* NbO2Cl (P21/m): r²SCAN+rVV10 ΔE_f -2.52 eV per atom
* defect chalcopyrite HgAl2Se4 (I-4): r²SCAN+rVV10 V/N 25.5 Å3/atom; vs experiment: volume = 24.99 Å³/atom (diffraction)
* K4ZnBeO4 (I222): QSGW minimum direct band gap (QSGW) 7.10 eV
* SrCu (P63/mmc): r²SCAN+rVV10 net magnetic moment μ 0.00 μB/atom
* 4-coordinated vacancy neighboring one dopant atom in La-doped polar HfO2 for Δμ(O) = −2 eV: HSE06 trap depth of the first electron 2.15 eV, E_opt of the first trapped electron 3.46 eV, effective correlation energy U 0.356 eV
* BaPtIn (P4/nmm): r2SCAN V/N 28.0 Å3/atom
* Rb2Ba2Te3 (I213): r2SCAN net magnetic moment μ 0.00 μB/atom
* Ga3InAs4/GaAs heterostructure with a cation-first interface and −0.4% strain in GaAs: PBEsol magnitude of ε_barrier 2.24 %
* Ti2RhGa8 (P4/mmm): r2SCAN ΔE_f -0.40 eV per atom
* CsCaAl6Ge2 (P4/mmm): PBE ΔE_f -0.18 eV per atom
* HF with O=C(O)C(F)(F)C(F)(F)F at 120 °C and 3000 Pa: B3LYP-D3(BJ) saddle energies with OrbMol vibrations in Eyring rates (remark: the pressure is the additive's, beside 1,000 Pa of HF) additive's share of the nitride etching rate 1, log₁₀ of the selectivity S for nitride 8.74
* PrSmThAl4 (Imm2): r2SCAN density 5.78 g/cm^3, ΔE vs. competing phases 25 meV per atom, N(E_F) 0.53 per eV per atom
* CdAl2Se2S2 (C2): PBEsol calculated band gap 2.32 eV
* ilmenite-type zinc metatitanate: r²SCAN+rVV10 net magnetic moment μ 0.00 μB/atom
* NbMoAs2S4 (P2/m): r2SCAN ΔE_f -0.78 eV per atom
* Al2TeSe (P3m1): rev-vdW-DF2 ΔE_f -0.53 eV per atom